Crystal; Symmetry; System; Theory; Result; experiment
K3NiF6 (potassium hexafluoronickelate(III)); C2/m, monoclinic; -; r2SCAN+U; magnetic moment 0.30 μB per atom; -
Co2SiP; Pmn21; -; r²SCAN; magnetic moment 0.00 μB per atom; -
CsMgSb; P4/nmm, tetragonal; -; PBE; theoretical least direct gap 0.91 eV; -
LaAl(BO3)2; R-3, rhombohedral; -; r²SCAN; formation energy -3.15 eV per atom; -
Cs3Cu2Br5; P2_1/m, monoclinic; -; r2SCAN+rVV10; magnetic moment 0.00 μB per atom; -
La2O2Br; Cmcm; -; r2SCAN+rVV10; magnetic moment 0.00 μB per atom; -
TiAl3-type VPd3; -; -; PBE; "density 10.44 g/cm³; energy above competing phases -17 meV/atom; cohesive energy 4.39 eV/atom; states at Fermi level 0.79 per eV per atom"; -
RbCrF3; Pm-3m, cubic; -; r²SCAN; theoretical band gap 0.00 eV; -
Heusler Co2FeGe; Fm-3m; -; r²SCAN; "shear modulus 103 GPa; Young's modulus 265 GPa"; -
EuMgGa; Pnma, orthorhombic; -; PBE; "largest atomic moment 6.78 μB; magnetisation 0.00 T; size of the spin polarisation at Fermi level 0.0 %; lead of parallel spins over the best other order -7 meV per magnetic atom"; -
Na2CoO2; Pnma, orthorhombic; -; r²SCAN; volume 13.6 Å³ per atom; -
K2Li2TiS4; Ibam, orthorhombic; -; HSEsol; theoretical band gap 3.42 eV; -
CuS2 (copper disulfide); Pa-3, cubic; -; r²SCAN; theoretical band gap 0.00 eV; band gap 0 eV (pyrite, a metal, no gap)
LuYAl2O6; P2_1/m, monoclinic; -; G0W0 with the Bethe-Salpeter equation (from r2SCAN); "theoretical optical gap by G0W0 and the Bethe-Salpeter equation 7.83 eV; energy of the lowest direct exciton by G0W0 and the Bethe-Salpeter equation 7.88 eV; theoretical binding energy of the exciton that the optical gap counts 0.86 eV"; -
ThVS3; Pnma, orthorhombic; -; r²SCAN; "largest atomic moment 2.19 μB; magnetisation 0.00 T; lead of parallel spins over the best other order -24 meV per magnetic atom"; -
GdAu2Al; Fm-3m, cubic; -; r²SCAN; "largest atomic moment 7.07 μB; magnetisation 0.00 T; size of the spin polarisation at Fermi level 0.0 %; lead of parallel spins over the best other order -3 meV per magnetic atom"; -
wurtzite MnO; P63mc; -; HSE06; band gap by HSE06 1.96 eV; MnO (Fm-3m): band gap 3.6 eV (298 K)
Cs3K3As2; P3m1, trigonal; -; PBE; volume 44.5 Å³ per atom; -
CsTmZnTe3; Cmcm; -; r²SCAN; formation energy -1.30 eV per atom; -
LaCo3Ni2; P6/mmm, hexagonal; -; r2SCAN+rVV10; theoretical band gap 0.00 eV; -
Be2Al2O5; C2/c, monoclinic; -; r²SCAN; bulk modulus 215 GPa; -
Li2PtH4; I4/mmm, tetragonal; -; r2SCANh; magnetic moment 0.00 μB per atom; -
Ni2CrO5; I4_1/amd, tetragonal; -; r2SCAN+U; magnetic moment 0.00 μB per atom; -
AlZr2Te2; I4/mmm, tetragonal; -; PBE; "density 6.43 g/cm³; energy above competing phases 213 meV/atom; cohesive energy 4.72 eV/atom; states at Fermi level 0.90 per eV per atom"; -
Rb2AgVS4; Fddd, orthorhombic; -; PBE; volume 29.8 Å³ per atom; volume 28.16 Å³/atom (diffraction)
KCuMn2O6; C2/m; gap: HSE06, wavelength: 589, thickness: 500; r2SCAN+U with independent particles and HSE06's gap, at long wavelengths; "long-wave refractive index by independent particles 2.20; long-wave birefringence by independent particles 0.399"; -
CrGaB; Cmcm, orthorhombic; -; PBE; magnetic moment 0.00 μB per atom; -
LiRhF6; R-3, rhombohedral; -; HSE06; theoretical band gap 1.95 eV; -
Cu2O; Pn-3m; -; HSE06; magnetic moment 0.00 μB per atom; -
Cu5O2(SeO3)2Cl2; P-1; -; r2SCAN+rVV10; magnetic moment 0.00 μB per atom; -
NbO2I; Pnma, orthorhombic; -; HSE06; theoretical least direct gap 2.06 eV; -
ThSbS; P4/nmm; -; r²SCAN; "density 8.47 g/cm³; energy above competing phases 86 meV/atom; cohesive energy 5.35 eV/atom; states at Fermi level 0.39 per eV per atom"; -